crystal  symmetry  theory  result  experimental value
LaZrNbN₃  P2₁/m, no. 11  PET-OMAD-S (machine-learned potential)  VRH shear modulus G 111.4 GPa; E_Hill 280.7 GPa; polycrystalline Poisson's ratio ν (Hill average) 0.260; longitudinal wave speed cL in a polycrystal 6.677 km s⁻¹; S-wave velocity of the polycrystalline material 3.805 km s⁻¹; Debye characteristic temperature from elastic data 533.7 K  -
Ta₄Mn  I4/m, no. 87  MACE-MPA-0 (machine-learned potential)  VRH shear modulus G 68.62 GPa; E_Hill 187.7 GPa; elastic modulus C11 315.2 GPa; elastic modulus C12 180.6 GPa; elastic modulus C13 199.8 GPa; elastic modulus C33 345.5 GPa  -
Ba3Lu2O6  I4/mmm  MACE-MPA-0+D3(BJ) (machine-learned potential)  VRH shear modulus G 33.97 GPa; E_Hill 90.82 GPa; elastic modulus C11 135.9 GPa; elastic modulus C12 110.0 GPa; elastic modulus C13 55.05 GPa; elastic modulus C33 133.3 GPa  -
CoNi4Ag3  Cmmm  DFT-PBEsol  VRH shear modulus G 61.20 GPa; E_Hill 164.2 GPa; highest Γ-point phonon frequency of the simulation cell 255.7 cm^-1; polycrystalline Poisson's ratio ν (Hill average) 0.341; longitudinal wave speed cL in a polycrystal 5.030 km s⁻¹; S-wave velocity of the polycrystalline material 2.469 km s⁻¹  -
SrZnSb₂  I4/mmm, no. 139  PET-OMat-S (machine-learned potential)  VRH shear modulus G 18.95 GPa; E_Hill 48.39 GPa; elastic modulus C11 71.42 GPa; elastic modulus C12 33.59 GPa; elastic modulus C13 18.19 GPa; elastic modulus C33 51.56 GPa  -
AgAl₆  R3̄m, no. 166  PET-MAD-S 1.6 (machine-learned potential)  VRH shear modulus G 36.15 GPa; E_Hill 95.57 GPa; elastic modulus C11 136.6 GPa; elastic modulus C12 64.36 GPa; elastic modulus C13 64.70 GPa; elastic modulus C33 144.5 GPa  -
Ta₅Pt  Cmmm, no. 65  MACE-MPA-0 (machine-learned potential)  VRH shear modulus G 61.15 GPa; E_Hill 168.2 GPa; highest Γ-point phonon frequency of the simulation cell 159.3 cm^-1; polycrystalline Poisson's ratio ν (Hill average) 0.375; longitudinal wave speed cL in a polycrystal 4.226 km s⁻¹; S-wave velocity of the polycrystalline material 1.890 km s⁻¹  -
WPt₄Cu₃  I4/mmm, no. 139  PET-OMat-S (machine-learned potential)  VRH shear modulus G 75.10 GPa; E_Hill 200.5 GPa; elastic modulus C11 276.9 GPa; elastic modulus C12 178.1 GPa; elastic modulus C13 163.0 GPa; elastic modulus C33 263.4 GPa  -
Al₂Mo₅  R3̄m, no. 166  PET-OMat-S (machine-learned potential)  VRH shear modulus G 70.63 GPa; E_Hill 188.1 GPa; elastic modulus C11 305.1 GPa; elastic modulus C12 151.8 GPa; elastic modulus C13 109.6 GPa; elastic modulus C33 320.4 GPa  -
CsCrTe₂  C2/m, no. 12  DFT-r2SCAN  VRH shear modulus G 20.75 GPa; E_Hill 51.72 GPa; maximum local spin moment 3.410 Bohr magnetons; polycrystalline Poisson's ratio ν (Hill average) 0.246; longitudinal wave speed cL in a polycrystal 3.337 km s⁻¹; S-wave velocity of the polycrystalline material 1.936 km s⁻¹  -
ordered Hf₀.₈Zr₀.₂Fe  P4/mmm, no. 123  MACE-MPA-0 (machine-learned potential)  VRH shear modulus G 78.56 GPa; E_Hill 199.7 GPa; elastic modulus C11 272.9 GPa; elastic modulus C12 80.79 GPa; elastic modulus C13 81.30 GPa; elastic modulus C33 273.6 GPa  -
Fe4PdNi7  Cmmm  EAM (force field)  VRH shear modulus G 52.50 GPa; E_Hill 140.6 GPa; highest Γ-point phonon frequency of the simulation cell 297.1 cm^-1; energy relative to the composition-weighted average of Fe₅Ni₇ and Pd₅Ni₇ in their Cmmm forms 1.646 meV per atom; polycrystalline Poisson's ratio ν (Hill average) 0.339; longitudinal wave speed cL in a polycrystal 4.923 km s⁻¹  -
Sc₄CTeS  Imma, no. 74  MACE-MPA-0 (machine-learned potential)  VRH shear modulus G 28.45 GPa; E_Hill 70.91 GPa; highest Γ-point phonon frequency of the simulation cell 479.0 cm^-1; polycrystalline Poisson's ratio ν (Hill average) 0.246; longitudinal wave speed cL in a polycrystal 4.778 km s⁻¹; S-wave velocity of the polycrystalline material 2.773 km s⁻¹  -
GaAl₃InBP₆  Cm, no. 8  PET-MAD-S 1.6+D3(BJ) (machine-learned potential)  VRH shear modulus G 50.96 GPa; E_Hill 128.0 GPa; highest Γ-point phonon frequency of the simulation cell 632.5 cm^-1; polycrystalline Poisson's ratio ν (Hill average) 0.256; Vickers hardness predicted by an empirical model 7.695 GPa; longitudinal wave speed cL in a polycrystal 6.882 km s⁻¹  -
Li₃AcAsP  C2/m, no. 12  PET-OMat-S (machine-learned potential)  VRH shear modulus G 37.21 GPa; E_Hill 89.88 GPa; highest Γ-point phonon frequency of the simulation cell 410.6 cm^-1; energy relative to the composition-weighted average of Li₃AcP₂ and Li₃AcAs₂ in their P3̄m1 forms 2.442 meV per atom; polycrystalline Poisson's ratio ν (Hill average) 0.208; longitudinal wave speed cL in a polycrystal 4.515 km s⁻¹  -
ZrIrGe  Pnma, no. 62  SevenNet-0 (machine-learned potential)  VRH shear modulus G 35.25 GPa; E_Hill 99.02 GPa; polycrystalline Poisson's ratio ν (Hill average) 0.405; longitudinal wave speed cL in a polycrystal 4.371 km s⁻¹; S-wave velocity of the polycrystalline material 1.750 km s⁻¹; Debye characteristic temperature from elastic data 229.0 K  Debye temperature 374 K (polycrystal, calorimetric, T^3 term of low-temperature specific heat)
Ba4SO3  P-43m  DFT-r2SCAN  VRH shear modulus G 4.23 GPa; E_Hill 12.29 GPa; highest Γ-point phonon frequency of the simulation cell 349.5 cm^-1; energy relative to the composition-weighted average of BaO and BaS in their F4̄3m forms 50.14 meV per atom; polycrystalline Poisson's ratio ν (Hill average) 0.455; longitudinal wave speed cL in a polycrystal 3.379 km s⁻¹  -
Mn10B4GaGe  I422  PET-OMat-S (machine-learned potential)  VRH shear modulus G 114.2 GPa; E_Hill 277.2 GPa; highest Γ-point phonon frequency of the simulation cell 579.4 cm^-1; energy relative to the composition-weighted average of Mn₅B₂Ga and Mn₅B₂Ge in their I4/mcm forms -1.039 meV per atom; polycrystalline Poisson's ratio ν (Hill average) 0.213; longitudinal wave speed cL in a polycrystal 6.528 km s⁻¹  -
CaMg₂CdSe₄  I4/mmm, no. 139  DFT-PBEsol  VRH shear modulus G 35.67 GPa; E_Hill 89.91 GPa; elastic modulus C11 119.2 GPa; elastic modulus C12 30.33 GPa; elastic modulus C13 35.21 GPa; elastic modulus C33 123.0 GPa  -
cubic SnTe  -  BEEF-vdW  VRH shear modulus G 25.75 GPa; E_Hill 62.61 GPa; polycrystalline Poisson's ratio ν (Hill average) 0.216  shear modulus 19.7 GPa (ultrasonic pulse echo), Young's modulus 51.2 GPa (ultrasonic pulse echo), Poisson's ratio 0.267 (isotropic average of measured elastic constants)
Fr₂Pd₃Te₄  Fmmm, no. 69  PET-MAD-S 1.6 (machine-learned potential)  VRH shear modulus G 7.60 GPa; E_Hill 19.89 GPa; polycrystalline Poisson's ratio ν (Hill average) 0.308; longitudinal wave speed cL in a polycrystal 2.041 km s⁻¹; S-wave velocity of the polycrystalline material 1.076 km s⁻¹; Debye characteristic temperature from elastic data 108.6 K  -
Pd₇SnGe₂  I4/mmm, no. 139  PET-MAD-S 1.6 (machine-learned potential)  VRH shear modulus G 50.98 GPa; E_Hill 136.6 GPa; elastic modulus C11 201.1 GPa; elastic modulus C12 116.1 GPa; elastic modulus C13 112.9 GPa; elastic modulus C33 190.7 GPa  -
In₃Ga₅P₄As₄  Cm, no. 8  MACE-MPA-0+D3(BJ) (machine-learned potential)  VRH shear modulus G 32.02 GPa; E_Hill 83.63 GPa; highest Γ-point phonon frequency of the simulation cell 336.2 cm^-1; energy relative to the composition-weighted average of In₂PAs and Ga₂PAs in their Pmc21 forms 28.37 meV per atom; polycrystalline Poisson's ratio ν (Hill average) 0.306; Vickers hardness predicted by an empirical model 4.836 GPa  -
CuGePS  R3m, no. 160  SevenNet-l3i5 (machine-learned potential)  VRH shear modulus G 28.48 GPa; E_Hill 75.56 GPa; elastic modulus C11 109.2 GPa; elastic modulus C12 50.34 GPa; elastic modulus C13 49.26 GPa; elastic modulus C33 141.4 GPa  -
PdAuIn2  Fm-3m  MACE-MPA-0 (machine-learned potential)  VRH shear modulus G 10.88 GPa; E_Hill 31.32 GPa; elastic modulus C11 96.18 GPa; elastic modulus C12 80.67 GPa; elastic modulus C44 13.66 GPa; polycrystalline Poisson's ratio ν (Hill average) 0.439  -
Nb₈Al  Fmmm, no. 69  PET-MAD-S 1.6 (machine-learned potential)  VRH shear modulus G 32.73 GPa; E_Hill 90.63 GPa; polycrystalline Poisson's ratio ν (Hill average) 0.384  -
Ca₃Bi₃As₂PS₃  Cm, no. 8  DFT-r2SCAN  VRH shear modulus G 34.27 GPa; E_Hill 84.87 GPa; polycrystalline Poisson's ratio ν (Hill average) 0.238; longitudinal wave speed cL in a polycrystal 4.241 km s⁻¹; S-wave velocity of the polycrystalline material 2.486 km s⁻¹; Debye characteristic temperature from elastic data 278.6 K  -
V₃GaC  Cmcm, no. 63  MACE-MPA-0 (machine-learned potential)  VRH shear modulus G 83.48 GPa; E_Hill 216.1 GPa; polycrystalline Poisson's ratio ν (Hill average) 0.294; longitudinal wave speed cL in a polycrystal 6.617 km s⁻¹; S-wave velocity of the polycrystalline material 3.572 km s⁻¹; Debye characteristic temperature from elastic data 519.8 K  -
Sc₄SbS₄  C2/m, no. 12  PET-OMat-S (machine-learned potential)  VRH shear modulus G 40.03 GPa; E_Hill 99.59 GPa; highest Γ-point phonon frequency of the simulation cell 315.8 cm^-1; polycrystalline Poisson's ratio ν (Hill average) 0.244; longitudinal wave speed cL in a polycrystal 5.709 km s⁻¹; S-wave velocity of the polycrystalline material 3.322 km s⁻¹  -
Sc₆PtCu₅  Cmmm, no. 65  PET-OMat-S (machine-learned potential)  VRH shear modulus G 37.03 GPa; E_Hill 97.95 GPa; polycrystalline Poisson's ratio ν (Hill average) 0.323; longitudinal wave speed cL in a polycrystal 4.756 km s⁻¹; S-wave velocity of the polycrystalline material 2.434 km s⁻¹; Debye characteristic temperature from elastic data 313.7 K  -
Mn₉Si₂Ge  P3̄m1, no. 164  PET-OMat-S (machine-learned potential)  VRH shear modulus G 68.38 GPa; E_Hill 174.6 GPa; highest Γ-point phonon frequency of the simulation cell 357.7 cm^-1; energy relative to the composition-weighted average of Mn₃Ge and Mn₃Si in their Pm3̄m forms 4.582 meV per atom; polycrystalline Poisson's ratio ν (Hill average) 0.277; longitudinal wave speed cL in a polycrystal 5.531 km s⁻¹  -
full-Heusler Ba₂AuSb  -  DFT-HSE06  VRH shear modulus G 19.04 GPa; E_Hill 47.83 GPa; elastic modulus C11 66.59 GPa; elastic modulus C12 15.77 GPa; elastic modulus C44 15.66 GPa; polycrystalline Poisson's ratio ν (Hill average) 0.256  -